DFT results

Within EAM (force field), Cu5Co4Ni in No. 123 (remark: doubtful: it relaxed to a cell whose proportions differ from the given one's by over 8%; without LO-TO splitting) is found to have a highest Γ-point phonon frequency of 270 cm⁻¹.
NiSi2 in No. 139 was studied in WC, where its calculated bandgap equals 0.00 eV.
Cu3In2AlO6 in C2/m was studied in r²SCAN, where its calculated Eg^dir equals 1.695 eV.
Within WC, TiO2 in No. 62 is found to have a calculated bandgap of 3.13 eV. Experiment gives TiO2 (phase not stated) a band gap of 3.05 eV (at T above 800 K).
Within MACE-MPA-0 (machine-learned potential), Ge4HfSnO8 in No. 10 (remark: doubtful: it relaxed to a cell whose proportions differ from the given one's by over 8%) is found to have a lowest zone-center optical phonon frequency (negative if imaginary) of 60.85 cm⁻¹.
Hg4SSeTe2 in No. 156 (ε_[0001] = +1.6%, uniaxial) was studied in r²SCAN, where its mean atomic volume equals 31.9 Å³/atom.
Within HSE06, CdHgSeTe in No. 156 is found to have a calculated Eg^dir of 0.344 eV.
Cu2CdZnO4 in No. 6 was studied in SevenNet-l3i5 (machine-learned potential), where its mean atomic volume equals 13.1 Å³/atom.
Within r²SCAN, ThSbTe in No. 129 (ε_biax = +0.5% in the (001) plane) is found to have an electronic density of states near the Fermi level (within about 0.2 eV) of 0.395 states/eV per atom, an energy relative to the unstrained structure of 0.464 meV per atom and a mean in-plane normal stress in the tension-positive convention of 0.561 GPa.
NaCrO2 in C2/m was studied in MACE-MPA-0 (machine-learned potential), where its mean atomic volume equals 10.9 Å³/atom.
Within r²SCAN, Ti2Ru3Al3 in No. 115 (+1.6% biaxial strain parallel to (100), zero out-of-plane strain) is found to have a calculated bandgap of 0.00 eV.
Within MACE-MPA-0 (machine-learned potential), Sn4S2SeTe in No. 6 (remark: doubtful: it includes the strain energy of another functional's geometry) is found to have a heat of formation of -0.38 eV/atom.
Within PBEsol+D3(BJ), delta′-LiAl3 is found to have a mean atomic volume of 15.5 Å³/atom.
Within HSE06, Pb2SeTe in No. 160 is found to have a calculated Eg^dir of 1.546 eV. In experiments on PbSe0.5Te0.5 (alloy, Fm-3m), the band gap is 0.3 eV (300 K, optical gap).
α-NaS in P-62m (+1.6% biaxial strain in the (0001) plane) was studied in PBEsol, where its electron band mass equals 0.37 m_0.
InAlCdO4 in R3m was studied in SCAN (remark: doubtful: it includes the strain energy of another functional's geometry), where its heat of formation equals -2.16 eV/atom.